BaCa2O3 in Immm
functional: DFT (LDA)
calculated band gap: 2.13 eV

KRb₃Mg₄Bi₄ intermetallic in I4mm
functional: DFT-r2SCAN
mean electron mass: 0.10 electron masses

potassium gold sulfide (KAuS) in Cmcm
functional: DFT-PBEsol
remark: doubtful
lattice constant c: 6.488 Å
measured: a = 6.304, b = 7.85, c = 6.52 Å (diffraction, on the paper's own axes)

gallium aluminum arsenide (GaAl₄As₅) in I4̄m2
functional: TASK
remark: doubtful
mean electron mass: 0.32 electron masses

Ge2 Mn1 Te4 in C2/m
functional: rev-vdW-DF2+SOC
density of states within about 0.4 eV of the Fermi level: 0.457 states/eV per atom
largest spin moment on one atom: 3.628 μB
largest orbital moment on one atom, in size: 0.058 μB

CaLiAl intermetallic in P6̄2m
functional: DFT (LDA)
remark: doubtful
density of states within about 0.2 eV of the Fermi level: 1.040 states/eV per atom

Na1 O2 Rb5 Te1 in P4/mmm
functional: DFT-r2SCAN
volume: 35.7 Å³ per atom

Cs2Li2HfSe4 in C222
functional: DFT-PBEsol
volume: 30.7 Å³ per atom

Bi1 Ge2 Sb1 Se5 in Cm
functional: DFT-HSE06
calculated band gap: 0.36 eV

NaClF in I4/mmm
functional: DFT-PBEsol
volume: 17.0 Å³ per atom

Pt5Rh in P-62m
functional: DFT-HSE06
remark: without LO-TO splitting
top optical phonon: 186 cm⁻¹

C1 N1 Ru1 Ti1 in P3̄m1
functional: DFT-r2SCAN
density: 7.194 g/cm³
mean distance to the nearest neighbour: 2.077 Å
lattice constant a: 2.925 Å
lattice constant c: 10.90 Å
mean distance from the Ru site to its 6 nearest neighbours: 2.205 Å

lanthanum platinum zinc nitride (La₂PtZnN) in P4/mmm
functional: DFT-HSE06
elastic constant C33: 167.9 GPa
elastic constant C44: 45.18 GPa
Poisson's ratio (Hill average): 0.288
longitudinal speed of sound in a polycrystal: 4.257 km/s
transverse speed of sound in a polycrystal: 2.324 km/s
elastic Debye temperature: 281.0 K

scandium indium aluminum nitride (Sc₂In₂AlN₅) in R3m, under 2 GPa pressure
functional: DFT-r2SCAN
static permittivity: 35.0

magnesium zirconium nitride (MgZrN₂) in R3̄m
functional: PBEsol0
calculated band gap: 2.67 eV

cesium strontium lead chloride (Cs₂SrPbCl₆) in Fm3̄m
functional: DFT (LDA)
mean electron mass: 0.53 electron masses

scandium indium nitride (ScInN₂) in C2/m
functional: DFT-r2SCAN
shortest distance from N to its first shell of neighbours: 2.247 Å
longest distance from N to its first shell of neighbours: 2.347 Å

Sr3Ca3PbS8 in R-3m
functional: SevenNet-0 (machine-learned potential)
shear modulus (Hill average): 20.79 GPa
Young's modulus (Hill average): 53.46 GPa
elastic constant C11: 68.78 GPa
elastic constant C12: 27.32 GPa
elastic constant C13: 29.90 GPa
elastic constant C33: 62.05 GPa

CaTi₂Pt₂ intermetallic in I4/mmm, same cell size and shape as CaZr₂Pt₂
functional: PET-OMat-S (machine-learned potential)
remark: without LO-TO splitting
top optical phonon: 226 cm⁻¹

Mg6Se5S in P-62m
functional: DFT (LDA)
mean electronic relative permittivity: 6.556
long-wavelength refractive index (mean over directions): 2.560
birefringence (extraordinary less ordinary index): 0.003

cadmium hexafluorozirconate in Fm3̄m
functional: DFT-r2SCAN
remark: without LO-TO splitting
top optical phonon: 645 cm⁻¹

As1 Ga1 In2 N2 in P3m1, +4.5% shear, axes [11̄00] and [112̄0]
functional: rev-vdW-DF2
density of states within about 0.2 eV of the Fermi level: 0.106 states/eV per atom
energy relative to the unstrained cell: 5.456 meV/atom
shear stress: 1.991 GPa

vanadium chromium boride (V₃CrB₂) in Fmm2
functional: PET-OMat-S (machine-learned potential)
energy of formation: -0.50 eV per atom

TaWRu4Rh2 in P4/mmm
functional: DFT (LDA)
volume: 13.9 Å³ per atom